Computed values

According to r²SCAN0, paramelaconite (Cu$_4$O$_3$) has a lattice constant a of 5.777 Å and a lattice constant c of 9.855 Å. Experiment gives it a = 5.837, c = 9.932 Å (paramelaconite).
At the r²SCAN+D3 level, RbSb in #19 shows a lattice constant a of 7.189 Å, a lattice constant b of 7.294 Å and a lattice constant c of 12.775 Å. As measured, it has a = 7.197, b = 7.315, c = 12.815 Å (diffraction, on the paper's own axes).
At the revTPSS level, alpha-SrSiO3 in C2/c shows a lattice constant a of 12.420 Å, a lattice constant b of 7.193 Å, a lattice constant c of 10.912 Å and a cell angle β of 111.74 degrees. As measured, SrSiO3 (C2/c) has a = 12.305, b = 7.129, c = 10.861 Å (single crystal, single-crystal diffraction, on the paper's own axes).
According to GGA-PBE, trigonal Te has a lattice constant a of 4.517 Å. When it is measured, a = 4.457, c = 5.927 Å (hexagonal).
According to r²SCANh, CInZr$_2$ MAX phase in #194 has a lattice constant a of 3.358 Å and a lattice constant c of 15.009 Å. Measurements on it find a = 3.34, c = 14.91 Å (MAX phase).
According to BLYP, α-GeTe in #160 has a lattice constant a of 4.285 Å and a lattice constant c of 12.873 Å. Measurements on GeTe (R3m) find a = 4.173, c = 10.691 Å (300 K, diffraction).
According to optB88-vdW, BN in F-43m has a lattice constant a of 3.626 Å. In the lab, BN (F-43m) shows a = 3.616 Å (c-BN, 298 K, X-ray structural analysis).
At the PBE+D3 level, CoGe$_3$La in #107 shows a lattice constant a of 4.313 Å and a lattice constant c of 9.813 Å. In experiments on it, a = 4.351, c = 9.872 Å (tetragonal BaNiSn3 type, 300 K, powder X-ray diffraction).
At the revTPSS level, cubic double perovskite Ba$_2$MgO$_6$W shows a lattice constant a of 8.109 Å. As measured, it has a = 8.112 Å (single crystal, 300 K, single-crystal X-ray diffraction).
At the r2SCAN meta-GGA level, rock-salt ScN in Fm-3m shows a lattice constant a of 4.498 Å. When it is measured, a = 4.502 Å (rocksalt).
At the r²SCANh level, BaHo$_2$O$_5$Zn in #62 shows a lattice constant a of 12.248 Å, a lattice constant b of 5.670 Å and a lattice constant c of 7.014 Å. Experiment gives it a = 12.342, b = 5.712, c = 7.071 Å (powder X-ray Rietveld refinement, on the paper's own axes).
According to HSE06 hybrid DFT, wurtzite-derived N$_3$PZn$_2$ has a lattice constant a of 9.356 Å, a lattice constant b of 5.459 Å and a lattice constant c of 4.922 Å. As measured, it has a = 9.378, b = 5.477, c = 4.924 Å (powder X-ray diffraction, on the paper's own axes).
According to r²SCAN0, rhombohedral Bi$_2$Te$_3$ in #166 has a lattice constant a of 4.380 Å and a lattice constant c of 32.559 Å. As measured, Bi2Te3 (R-3m) has a = 4.383, c = 30.487 Å (tellurobismuthite, hexagonal axes).
According to BLYP, Cu2Sb-type Mn$_2$Sb has a lattice constant a of 4.027 Å and a lattice constant c of 6.591 Å. Experimentally, it has a = 4.086, c = 6.57 Å (Cu2Sb type).
At the HSE06+D3 level, HgIn2S4 in Fd-3m shows a lattice constant a of 10.787 Å. In the lab, HgIn2S4 (Fd-3m) shows a = 10.812 Å.
According to r2SCAN meta-GGA, ClF$_6$Na$_3$Sn$_2$ in #167 has a lattice constant a of 5.710 Å and a lattice constant c of 42.905 Å. As measured, it has a = 5.741, c = 43.503 Å (296 K, X-ray diffraction).
According to r²SCAN+D4, cubic Dy$_2$O$_3$ has a lattice constant a of 10.576 Å. As measured, it has a = 10.63 Å (D5_3 (bixbyite type)).
According to r²SCAN0, iridarsenite (IrAs2) in P21/c has a lattice constant a of 6.033 Å, a lattice constant b of 6.049 Å, a lattice constant c of 6.134 Å and a cell angle β of 113.03 degrees. In experiments on it, a = 6.055, b = 6.072, c = 6.159 Å (powder, on the paper's own axes).
According to vdW-DF3-opt2, half-Heusler BiLuPt has a lattice constant a of 6.627 Å. As measured, BiLuPt (F-43m) has a = 6.58 Å (half-Heusler (MgAgAs type), single crystal, X-ray diffraction).
According to HSEsol, orthorhombic GeS2 in Fdd2 (remark: it relaxed far from the starting structure) has a lattice constant a of 10.909 Å, a lattice constant b of 22.503 Å and a lattice constant c of 8.050 Å. In the lab, it shows a = 11.66, b = 22.34, c = 6.86 Å (diffraction, on the paper's own axes).
At the r²SCAN+rVV10 level, NiO in #225 shows a lattice constant a of 4.150 Å. As measured, it has a = 4.19 Å (cF8).
At the r²SCAN+rVV10 level, Co$_3$V in #194 shows a lattice constant a of 4.961 Å and a lattice constant c of 12.097 Å. Experiment gives it a = 5.032, c = 12.27 Å (diffraction).
According to RPBE, spinel Cr$_2$FeO$_4$ has a lattice constant a of 8.477 Å. In the lab, Cr2FeO4 (Fd-3m) shows a = 8.377 Å (cubic spinel, 298 K).
At the optB88-vdW level, CdI2-type Br$_2$Co shows a lattice constant a of 3.730 Å and a lattice constant c of 6.014 Å. Experiment gives Br2Co (P-3m1) a = 3.728 Å (CdI2 type).
According to AM05, GaS$_9$SbTb$_4$ in #41 has a lattice constant a of 13.402 Å, a lattice constant b of 13.676 Å and a lattice constant c of 14.028 Å. When GaS9SbTb4 (Aea2) is measured, a = 13.53, b = 13.85, c = 14.05 Å (293 K, diffraction, on the paper's own axes).
According to GGA-PBEsol, eskolaite (Cr$_2$O$_3$) has a lattice constant a of 4.842 Å and a lattice constant c of 13.730 Å. In the lab, Cr2O3 (R-3c) shows a = 4.95, c = 13.66 Å (corundum (Al2O3 type)).
According to r²SCANh, Sm2Ti2O5S2 in I4/mmm has a lattice constant a of 3.807 Å and a lattice constant c of 23.101 Å. As measured, Sm2Ti2O5S2 (I4/mmm) has a = 3.819, c = 22.964 Å (diffraction).
At the LAK level, D022 Ni$_3$V shows a lattice constant a of 3.541 Å and a lattice constant c of 7.242 Å. Measurements on Ni3V (I4/mmm) find a = 3.542, c = 7.173 Å (D022).
At the optB86b-vdW level, Ge$_3$Zr$_5$ in #193 shows a lattice constant a of 8.053 Å and a lattice constant c of 5.583 Å. As measured, it has a = 7.99, c = 5.59 Å (D8_8).
According to r²SCAN+D4, EuKS$_4$Si in #4 has a lattice constant a of 6.533 Å, a lattice constant b of 6.670 Å, a lattice constant c of 8.507 Å and a cell angle β of 107.56 degrees.
At the r²SCAN+D4 level, Ge shows a lattice constant a of 5.654 Å. When it is measured, a = 5.658 Å (diamond, table headed low temperature).
According to DFT-LDA, Si$_2$Th$_3$ in #127 has a lattice constant a of 7.701 Å and a lattice constant c of 4.095 Å. Measurements on it find a = 7.835, c = 4.154 Å (diffraction).